- PbTeO3 [P41]: r2SCAN volume 17.2 Å³ per atom; vs measured: PbTeO3 (C2/c): volume = 17.46 Å³/atom (295 K, diffraction)
- Sr2SnB6S12 [Cc]: LDA computed least direct gap 1.65 eV, computed band gap with spin-orbit coupling 1.58 eV
- BaZnI [No. 164]: r2SCAN+rVV10, for the best-conducting or the mean polarisation photon energy at which transitions between bands give an ε2 of 1 for the best-conducting or the mean polarisation 0.80 eV, energy of the lowest plasmon for the best-conducting or the mean polarisation 2.37 eV
- PtGeAs [No. 14]: HSE06 computed band gap 0.21 eV
- LiAl(CN2)2 [No. 12]: r2SCAN+rVV10 static dielectric constant 9.2
- Sr2Mg15Hg2 [No. 166]: r2SCAN, from the optical spectrum plasma energy of the free electrons 3.82 eV
- Ge2P2S6 [No. 12]: r2SCAN+rVV10 formation energy -0.25 eV per atom
- BaCuAg [No. 187]: isotropic Eliashberg theory in PBEsol superconducting temperature by isotropic Eliashberg theory 0.0 K
- RbInSiS4 [No. 23]: r2SCAN+rVV10 density 3.00 g/cm³, cohesive energy 3.96 eV/atom
- Mg4BeSi10O25 [No. 37]: r2SCAN density 2.36 g/cm³, energy above competing phases 42 meV/atom, cohesive energy 6.21 eV/atom
- Ca6La6O3(BO3)8 [No. 189]: DD-r2SCANH with spin-orbit coupling excess of the least direct gap over the band gap by DD-r2SCANH 0.00 eV
- alpha-Hg2MoO4 [C2/c]: r2SCAN+D4, averaged at 300 K mean hole mass 0.68 mₑ